Calculated properties

* orthorhombic AlGa7Zn4 (Amm2): DFT-PBEsol N(E) within ~0.4 eV of EF 0.323 states/eV per atom
* orthorhombic Ag2Sr (Imma), +1% biaxial strain in the (001) plane: DFT-PBE V/N 26.6 A^3/atom; vs lab value: unstrained Ag2Sr (Imma): volume = 25.57 Å³/atom (diffraction)
* hexagonal C3TaV2 (P-6m2): DFT-r2SCAN (remark: doubtful: it includes the strain energy of another functional's geometry) ΔHf -0.50 eV atom⁻¹
* tetragonal ZrOS (P4/nmm), -1% uniaxial strain along [110]: DFT (LDA) calculated smallest direct gap 0.556 eV
* RuGe2 (Cmce), +2% biaxial strain in the (001) plane: PET-MAD-S 1.6 (machine-learned potential) V/N 16.2 A^3/atom
* AuCuSnBi (P2/m), +1.6% uniaxial strain along [010]: DFT-PBE longest center-to-vertex distance in the Au coordination polyhedron 2.970 Å
* trigonal S2Se2TaW (P3m1): PBE+D3(BJ) crystallographic density Dx 8.432 g/cm^3, average nearest-neighbor distance ⟨dNN⟩ 2.480 Å, a 3.288 Å, cell length c 12.34 Å, ⟨dNN⟩ (Ta site, 6-fold coordination) 2.516 Å
* rhombohedral Pb5S3Te2 (R-3m), -0.8% biaxial strain in the (0001) plane: DFT-PBE mh* (harmonic average over directions) 0.129 mₑ, strain energy per atom 0.911 meV atom⁻¹, average in-plane stress (tensile positive) -0.601 GPa
* B2 AlNi, -1.6% biaxial strain in the (110) plane: EAM (force field) V/N 11.1 A^3/atom; vs lab value: unstrained AlNi (Pm-3m): volume = 11.96 Å³/atom (diffraction)
* monoclinic GeHfSi3V3 (Pm): PET-OMat-S (machine-learned potential) lowest optical phonon frequency at Γ (imaginary shown as negative) 125.8 cm⁻¹
* Mg3Ti2O7 (Cmc21), +2.4% biaxial strain in the (001) plane, other dimensions held: DFT-PBE (remark: doubtful) mh* (harmonic average over directions) 1.193 mₑ
* rhombohedral Co3Fe3S8 (R-3m), +3% biaxial strain in the (0001) plane: DFT-PBE (remark: doubtful) calculated band gap 0.00 eV
* ZrPdNi2Si4 (Pm), +1.5% biaxial strain in the (001) plane: DFT-PBEsol V/N 14.1 A^3/atom
* orthorhombic O6Pb2TiZr (Pmm2), +1.5% biaxial strain in the (010) plane, other dimensions held: DFT-PBEsol strain energy per atom 3.989 meV atom⁻¹, average in-plane stress (tensile positive) 3.426 GPa
* orthorhombic Ag3Au3Sn2 (Amm2), -1.2% biaxial strain in the (001) plane: DFT-PBE a 5.028 Å, unit-cell edge length b 5.914 Å, cell length c 10.44 Å, crystallographic density Dx 12.32 g/cm^3, average nearest-neighbor distance ⟨dNN⟩ 2.927 Å, minimum first-shell coordination distance d_min of Au 2.922 Å
* monoclinic HfO4W (P21), +2.4% uniaxial strain along [100]: DFT-PBE strain energy per atom 4.742 meV atom⁻¹, stress along the uniaxial loading direction (positive for tension) 5.829 GPa
* tetragonal CaO6SrTi2 (I-42m): rigid-ion Morse (force field) V/N 11.7 A^3/atom
* rhombohedral AlC3RuTi5 (R3m), +1% uniaxial strain along [0001]: DFT (LDA) V/N 12.2 A^3/atom
* tetragonal BaTiO3 (P4mm), +1% biaxial strain in the (001) plane, other dimensions held: DFT-PBEsol average nearest-neighbor distance ⟨dNN⟩ 2.098 Å, minimum first-shell coordination distance d_min of Ti 1.834 Å, longest center-to-vertex distance in the Ti coordination polyhedron 2.236 Å
* 6H-SiC (P63mc): DFT-PBE a 3.100 Å, cell length c 15.21 Å, crystallographic density Dx 3.156 g/cm^3, average nearest-neighbor distance ⟨dNN⟩ 1.898 Å, minimum first-shell coordination distance d_min of C 1.897 Å, longest center-to-vertex distance in the C coordination polyhedron 1.907 Å; vs lab value: a = 3.081, c = 15.1 Å (hexagonal, long-period hexagonal polytype, not 2H wurtzite), density = 3.22 g/cm³ (6H, ceramic, 298 K, hot-pressed SiC-N grade, minor sintering additives, about 0.6 wt% O)
* monoclinic BGa2P4Sc (Pm), at 8 GPa: DFT-PBE a 6.213 Å, unit-cell edge length b 3.567 Å, cell length c 6.429 Å, crystallographic density Dx 3.719 g/cm^3, average nearest-neighbor distance ⟨dNN⟩ 2.158 Å, minimum first-shell coordination distance d_min of P 1.956 Å
* rhombohedral Hg2S3Se2Zn3 (R3m): Stillinger-Weber (force field) bulk elastic modulus 75 GPa
* cubic AuPb4 (Fd-3m): SevenNet-l3i5 (machine-learned potential) V/N 33.3 A^3/atom
* hexagonal TaTe4W (P-6m2): rev-vdW-DF2 V/N 26.2 A^3/atom
* monoclinic B7CCrV (Pm): DFT-r2SCAN N(E) within ~0.2 eV of EF 0.106 states/eV per atom
* tetragonal N5Nb2Ti2V (I4mm), +2% biaxial strain in the (100) plane: PET-OMat-S (machine-learned potential) strain energy per atom 11.26 meV atom⁻¹, average in-plane stress (tensile positive) 8.590 GPa
* MnNiP2S6, two-dimensional crystal: DFT-PBE highest spin magnetic moment among all atomic sites 4.293 Bohr magnetons
* tetragonal Eu2Ga10Os2Pt (P4/mbm): PBE+U ΔHf -0.39 eV atom⁻¹
* hexagonal CdO3Zn2 (P63mc): MACE-MPA-0 (machine-learned potential) ΔHf -1.39 eV atom⁻¹
* rhombohedral Fe3Li3NiO8 (R-3m): LDA+U highest spin magnetic moment among all atomic sites 4.155 Bohr magnetons
* tetragonal GeSiTa (I4mm): DFT-PBEsol N(E) within ~0.2 eV of EF 0.277 states/eV per atom
* trigonal Al2LaLuO6 (P-3m1): mBJ mh* (harmonic average over directions) 3.229 mₑ